First-principles data

Compound  Symmetry  experiment  Functional  Result
Mg₂EuSb₂  P3̄m1, trigonal  -  HSE06  calculated least direct gap 1.84 eV
CuSiO3·H2O  R-3  formation enthalpy -324.8 kcal/mol for CuSiO3(H2O), or -1.761 eV/atom (dioptase)  B3LYP  formation energy -1.70 eV per atom
Cs2W3O9(TeO3)  P63  a = 7.328, c = 12.408 Å (296 K, diffraction)  vdW-DF-cx  lattice constant a 7.352 Å; lattice constant c 12.303 Å
AlB2-type TiB₂  P6/mmm, hexagonal  volume 8.55 Å³/atom (diffraction)  PBE+D3  volume 8.3 Å³ per atom